Computed values

## Cu$_5$Se$_3$ (P$\bar{3}$m1, #164)
r²SCAN+rVV10 results
enthalpy of formation: -0.11 eV/atom

## Fe$_2$Se$_3$ (iron(III) selenide) (Pmmn, #59)
DFT-r2SCAN results
largest atomic magnetic moment: 3.28 Bohr magnetons
magnetic polarization J: 0.00 T
FM stabilisation energy against the most favourable competing order: -452 meV per magnetic atom

## Ni3TiTe5 (P-1)
r²SCAN+rVV10 results
cell volume per atom: 22.7 Å3/atom

## Ti$_3$Te$_2$ (I4/mmm, #139)
DFT-r2SCAN results
enthalpy of formation: -0.63 eV/atom

## Mn$_2$N (dimanganese nitride) (I4$_1$/amd, #141)
DFT-r2SCAN results
shear modulus G: 75 GPa
Young's modulus: 178 GPa

## NiAu$_2$As$_2$ (P2/m, #10)
r²SCAN+rVV10 results
ρ: 11.96 g cm⁻³
energy relative to competing phases: 31 meV/atom
E$_{coh}$: 3.88 eV/atom
total DOS at the Fermi energy: 0.33 per eV per atom

## Fe$_2$O(O$_2$)$_2$(110) surface (I422, #97)
r²SCAN+U results
remark: may be polar
γ$_{surf}$: 0.55 J/m2

## Be3P2 (P63/mmc)
DFT-HSE06 results
calculated bandgap: 1.89 eV

## Mo$_3$Ag$_2$Si$_5$ (P4mm, #99)
DFT-r2SCAN results
ρ: 7.48 g cm⁻³
energy relative to competing phases: 45 meV/atom
E$_{coh}$: 4.92 eV/atom
total DOS at the Fermi energy: 0.16 per eV per atom

## MgZn$_2$Te$_3$ (P3$_1$, #144)
DFT-HSE06 results
calculated bandgap: 2.55 eV

## Sc$_3$Sn$_4$B (P$\bar{1}$, #2)
DFT-r2SCAN results
cell volume per atom: 21.3 Å3/atom

## V$_5$Si$_3$ (pentavanadium trisilicide) (Pnma, #62)
DFT-r2SCAN results
cell volume per atom: 13.3 Å3/atom
measured: V5Si3 (I4/mcm): volume = 13.21 Å³/atom (diffraction)

## GeNb$_2$O$_7$ (P2$_1$/c, #14)
r²SCAN+rVV10 results
magnetic moment: 0.00 Bohr magnetons per atom

## Ta15MnC16 (Im-3m), double counting: fixed, bands: pbesol, kelvin: 600
PBEsol+DMFT at 600 K with a fixed double counting results
spectral weight on magnetic ions normalised to the total at the poorer edge of the DMFT energy gap, assigned 0 if there is no gap or a broad band sets it: 0.00 %

## SrIn2ZrN4 (P-3m1)
DFT-r2SCAN results
enthalpy of formation: -0.77 eV/atom

## AuSn2SiAs3 (Pc)
r²SCAN+rVV10 results
cell volume per atom: 23.4 Å3/atom

## Cu$_4$Si (I4/m, #87)
DFT-r2SCAN results
magnetic moment: 0.00 Bohr magnetons per atom

## MnPdTeO$_6$ (P312, #149)
r²SCAN+U results
largest atomic magnetic moment: 2.63 Bohr magnetons
magnetic polarization J: 0.00 T
FM stabilisation energy against the most favourable competing order: -17 meV per magnetic atom

## Fe$_2$F$_5$ (C2/c, #15)
r²SCAN+U results
enthalpy of formation: -2.56 eV/atom

## CsRb2AuPb2Sn2 (Pmmn), (100) surface
r²SCAN+rVV10 results
γ$_{surf}$: 0.30 J/m2

## NiCu$_4$P$_2$ (R$\bar{3}$m, #166)
r²SCAN+rVV10 results
calculated bandgap: 0.00 eV

## Pd$_3$InSi$_4$ (Pm, #6)
DFT-r2SCAN results
enthalpy of formation: -0.35 eV/atom

## Ni$_3$Mn$_2$GeO$_8$ (R3m, #160)
r²SCAN+U results
ρ: 5.60 g cm⁻³
energy relative to competing phases: 62 meV/atom

## SnIrTeSe$_6$ (P312, #149)
r²SCAN+rVV10 results
cell volume per atom: 24.5 Å3/atom

## Cs$_2$BaTe$_2$O$_8$ (Cm, #8)
DFT-r2SCAN results
ρ: 4.93 g cm⁻³
energy relative to competing phases: 35 meV/atom
E$_{coh}$: 4.05 eV/atom

## NbCr$_2$P$_2$ (P$\bar{3}$, #147)
DFT-r2SCAN results
cell volume per atom: 16.6 Å3/atom

## CsEuScF7 (Cmcm)
r²SCAN+rVV10 results
enthalpy of formation: -3.96 eV/atom

## ScWCu2C (P3)
DFT-r2SCAN results
ρ: 9.29 g cm⁻³
energy relative to competing phases: 165 meV/atom
E$_{coh}$: 5.62 eV/atom
total DOS at the Fermi energy: 0.47 per eV per atom

## Mg$_3$Co$_4$Ge$_3$ (I4/mmm, #139)
DFT-r2SCAN results
enthalpy of formation: -0.13 eV/atom

## NaNi$_3$O$_6$ (I4$_1$/amd, #141)
r²SCAN+U+rVV10 results
largest atomic magnetic moment: 0.96 Bohr magnetons
magnetic polarization J: 0.00 T
FM stabilisation energy against the most favourable competing order: -1 meV per magnetic atom

## PtIrBr$_7$ (Cmmm, #65)
r²SCAN+rVV10 results
remark: the magnetic order is undecided
magnetic moment: 0.09 Bohr magnetons per atom

## VNiB (P$\bar{6}$2m, #189)
DFT-r2SCAN results
magnetic moment: 0.00 Bohr magnetons per atom